[Stillinger-Weber (force field)] Zn7S4Se3 [R3m], -0.8% biaxial strain in the (0001) plane: average volume per atom = 20.9 A^3/atom
[PBE+D3(BJ)] Se3O4 [Pmmm]: average volume per atom = 17.7 A^3/atom
[DFT-PBEsol] SrSi6N8 [Imm2]: average volume per atom = 11.8 A^3/atom [experiment: volume = 11.64 Å³/atom (diffraction)]
[PBE+U] HgMn6VO12 [P-1]: average volume per atom = 10.8 A^3/atom
[DFT-PBEsol] CsScCl4 [R-3m]: average volume per atom = 28.4 A^3/atom
[DFT-PBE] NaLiTaNbO6 [R3]: average volume per atom = 12.5 A^3/atom
[DFT-PBEsol] Ba3O2Se [I4/mmm]: average volume per atom = 27.0 A^3/atom
[DFT-PBEsol] RbLaTiO4 [I4mm], -0.8% biaxial strain in the (100) plane: average volume per atom = 16.0 A^3/atom
[DFT-PBE] ditantalum pentoxide (Ta2O5) [Pmmn], -1.5% biaxial strain in the (100) plane: average volume per atom = 13.9 A^3/atom [experiment: unstrained Ta2O5 (Pmmm): volume = 12.73 Å³/atom (diffraction)]
[PET-OMat-S (machine-learned potential)] CoNi4Cu5 [P-6m2]: average volume per atom = 11.2 A^3/atom
[PET-MAD-S 1.6 (machine-learned potential)] Hf2SnGeO8 [Cmmm], +1.5% biaxial strain in the (010) plane: average volume per atom = 11.9 A^3/atom
[SevenNet-0+D3(BJ) (machine-learned potential)] RbKSn2O3 [R-3m]: average volume per atom = 21.7 A^3/atom